DFT results

SnSiO4 in I41/a; SevenNet-0+D3(BJ) (machine-learned potential); mean atomic volume 10 Å³/atom
ThOs2Si2 in I4/mmm; PBEsol; mean atomic volume 17 Å³/atom
NbSe2 in P63/mmc; r2SCAN+D3(BJ)-ATM; mean atomic volume 23 Å³/atom [experiment: volume 21.44 Å³/atom (diffraction)]
In2Ga2AlP5 in R3m; MACE-MPA-0 (machine-learned potential); mean atomic volume 23 Å³/atom